Calculated properties

crystal & space group & experiment & functional & result \\
\hline
In6WO12 & R-3 & volume = 12.19 Å³/atom (diffraction) & PET-OMat-S (machine-learned potential) & average volume per atom 12.9 Å^3/atom \\
SrBi$_{2}$O$_{6}$ & P-31m, no. 162 & - & RS-DDH & calculated lowest direct bandgap 3.388 eV \\